MgZnPI (P3m1) by PBEsol => unit-cell parameter a 4.275 angstrom, lattice parameter c 7.027 angstrom, volumetric mass density 3.697 g/cm3, ⟨d<sub>NN</sub>⟩ 2.442 angstrom, smallest interatomic separation 2.223 angstrom
(101) L10 TiGa surface, 9.1 Å film by PBE (remark: doubtful: it includes the strain energy of another functional's geometry) => specific surface energy 1.49 J m⁻²
hexagonal InAl<sub>3</sub>C<sub>3</sub> (P-6m2, hexagonal), As<sub>C</sub> (4-fold site), 1 in 12 by PBEsol => unit-cell parameter a 3.441 angstrom, lattice parameter c 9.623 angstrom, mean distance between the dopant and its 4 nearest neighbours 2.396 angstrom, relative change in volume per atom 4.268 %
Sr2ZrTiO6 (I4/m), (100) surface, 11.4 Å film by HSE06 => electron affinity 2.52 eV
Ge3SSeTe (010) surface (No. 8), 4.0 Å thick film by r2SCAN (remark: doubtful: it includes the strain energy of another functional's geometry) => specific surface energy 0.19 J m⁻²
(11-20) trigonal BaCd<sub>2</sub>P<sub>2</sub> surface (P-3m1, trigonal), 8.9 Å film by r2SCAN => electron affinity 2.87 eV
(110) tetragonal NbNO surface (I4<sub>1</sub>md, tetragonal), 7.0 Å film by PBE => ⟨d<sub>NN</sub>⟩ 1.873 angstrom, distance between the top and bottom atomic planes of the slab 5.857 angstrom, smallest interatomic separation 1.842 angstrom
(010) orthorhombic ZrHfO<sub>4</sub> surface (Pmmn, orthorhombic), 3.5 Å film by LDA => electron affinity 2.71 eV
wurtzite indium(III) nitride (P6<sub>3</sub>mc, hexagonal) by r2SCAN+D3(BJ)-ATM (remark: doubtful: the gap is so narrow that the bands may be crossed or inverted) => computed direct band gap 0.084 eV [experiment: band gap = 0.7 eV (wurtzite, 298 K, approximate)]
calcite CaCO3 (R-3c), neutral C vacancy, 40-atom cell, from the pure elements by r2SCAN => defect formation enthalpy ΔH<sub>f</sub> 7.00 eV
GdScO3 (Pnma), (001) surface, 5.4 Å film by rigid-ion Morse (force field) => specific surface energy 1.41 J m⁻²
Mo (Im-3m), (311) surface, 4.7 Å film by PBEsol => mean density of states in a window of roughly ±0.2 eV centred on E<sub>F</sub> 1.240 states/eV per atom
VNi<sub>2</sub>, (010) film, about 7 Å thick by PBE => mean density of states in a window of roughly ±0.2 eV centred on E<sub>F</sub> 1.341 states/eV per atom
rhombohedral CoNiSi<sub>4</sub> (R-3m, rhombohedral), As<sub>Si</sub> (4-fold site), 1 in 16 by PBEsol => mean density of states in a window of roughly ±0.4 eV centred on E<sub>F</sub> 0.221 states/eV per atom
InSbTe<sub>3</sub>, Pb<sub>Sb</sub> in a sheet, 25% Pb by PBEsol (remark: doubtful) => mean density of states in a window of roughly ±0.4 eV centred on E<sub>F</sub> 0.256 states/eV per atom
RuCo2 (C2/m) by PBEsol => mean atomic volume 11.4 Å³ per atom
In3Ga3Se2Te4 (Cm), Br substituting for Te (site 2 of 4), 1 in 12 by PET-OMAD-S+D3(BJ) (machine-learned potential) => substitutional energy -0.37 eV
ferroelectric LiTaO3 (R3c), Mn substituting for Li, 1 in 8 by optB88-vdW (remark: doubtful: it includes the strain energy of another functional's geometry) => substitutional energy 3.29 eV
(0001) α-titanium surface (P6<sub>3</sub>/mmc, hexagonal), 4.6 Å film by PBE => mean density of states in a window of roughly ±0.2 eV centred on E<sub>F</sub> 1.983 states/eV per atom
nickel chromate, sheet by PBEsol => mean density of states in a window of roughly ±0.4 eV centred on E<sub>F</sub> 0.470 states/eV per atom, spin polarisation in the vicinity of the Fermi level 67.92 %, max. atomic spin moment m<sub>s</sub> 1.813 Bohr magnetons
AlGaP2 (P3m1), (11-20) surface, 5.8 Å film by PBE => electron affinity 4.51 eV
(11-20) delafossite copper indium oxide surface, 10.1 Å film by r2SCAN => electron affinity 4.02 eV
monoclinic Cu<sub>2</sub>InAlO<sub>4</sub> (C2/m, monoclinic) by PBE => shear modulus (VRH average) 52.56 GPa, aggregate Young's modulus Y (VRH) 140.0 GPa, ν<sub>VRH</sub> 0.332
TiMoN2, (10-10) film, about 7 Å thick by PBE => mean density of states in a window of roughly ±0.2 eV centred on E<sub>F</sub> 0.578 states/eV per atom
hexagonal Ga<sub>2</sub>TeSe (P-6m2, hexagonal) by PBE+D3(BJ) (remark: doubtful: the gap is so narrow that the bands may be crossed or inverted) => computed VBM–CBM gap 0.13 eV [experiment: GaTe0.5Se0.5 (alloy, monoclinic, C2/m): band gap = 1.8 eV (nanostructure, photoluminescence)]
(001) orthorhombic PtCu<sub>4</sub> surface (Immm, orthorhombic), 6.6 Å film by PBE => vacuum work function 4.43 eV
rhombohedral cadmium(II) chloride (R-3m, rhombohedral) by r2SCAN+D3(BJ) => mean atomic volume 24.8 Å³ per atom [experiment: volume = 24.94 Å³/atom (diffraction)]
(11-20) rhombohedral MgSnAs<sub>2</sub> surface (R3m, rhombohedral), 8.6 Å film by PBEsol => specific surface energy 0.53 J m⁻²
(010) orthorhombic La<sub>2</sub>GaAl<sub>2</sub>As surface (Imm2, orthorhombic), 4.3 Å film by PBEsol => vacuum work function 3.21 eV
Sr2TiPbO6 (P4mm) by r2SCAN => effective mass of electrons 0.68 mₑ
cubic magnesium germanide, neutral Ge<sub>Mg</sub>, 24-atom cell, Ge-rich by WC => defect formation enthalpy ΔH<sub>f</sub> 0.71 eV
IrPtO4 (P-3m1), Cl substituting for O (next to 3 Pt), under -1.6% of biaxial strain in the (0001) plane, 25% Cl by PBE+D3(BJ) => mean density of states in a window of roughly ±0.4 eV centred on E<sub>F</sub> 0.931 states/eV per atom